ramsdellite MnO2 (Pnma), +3% biaxial strain in the (001) plane; DFT (r2SCAN); largest spin moment on one atom 2.829 μB; vs measured: unstrained MnO2 (P42/mnm): ordered moment = 2.34 μB (for Mn)
Sr$_{4}$CuCrO$_{6}$ (Cmcm); PBE+U; largest spin moment on one atom 3.170 μB
Ba$_{2}$CoTl$_{2}$O$_{6}$ (Cm); PBE+U; largest spin moment on one atom 2.560 μB
SrCaTiMnO$_{6}$ (Pmmm); PBE+U; largest spin moment on one atom 2.943 μB
FeZnAsCl (Cm), +2.4% (001) biaxial strain; DFT (LDA); largest spin moment on one atom 3.211 μB
CsCrW$_{2}$O$_{8}$ (Pccm); PBE+U; largest spin moment on one atom 2.930 μB
K$_{2}$Fe$_{2}$Zn$_{4}$O$_{7}$ (P4$_{2}$/mnm); PBE+U; largest spin moment on one atom 3.680 μB
KMnAl$_{10}$O$_{17}$ (R3m); PBE+U; largest spin moment on one atom 4.130 μB
NiCl$_{2}$ (nickel chloride), nanosheet, +2.4% in-plane biaxial strain; DFT (r2SCAN); largest spin moment on one atom 1.607 μB; energy relative to the unstrained cell 8.778 meV/atom; mean in-plane stress, positive in tension 1.607 N/m
BaMnAsCl (Cm), +3.6% (001) biaxial strain; hybrid DFT (HSE06); largest spin moment on one atom 4.453 μB
Ni$_{3}$GaSn (R$\bar{3}$m); DFT-PBE; largest spin moment on one atom 0.000 μB
CoTiF6 (P4/mmm), P4/mmm order with 67% unlike pairs; HSE03 (remark: doubtful: the run may have ended in a false, metastable or unconverged electronic or spin state); largest spin moment on one atom 3.713 μB
FeNi$_{4}$W$_{3}$O$_{16}$ (C2); PBE+U; largest spin moment on one atom 3.350 μB
GdYN$_{2}$ (P$\bar{6}$m2), at 15 GPa; DFT (r2SCAN); largest spin moment on one atom 6.758 μB
K$_{6}$Cr$_{2}$O$_{7}$ (P2$_{1}$/c); DFT (r2SCAN); largest spin moment on one atom 1.790 μB
Nd$_{2}$PdO$_{4}$ (I4/mmm); hybrid DFT (HSE06); largest spin moment on one atom 2.855 μB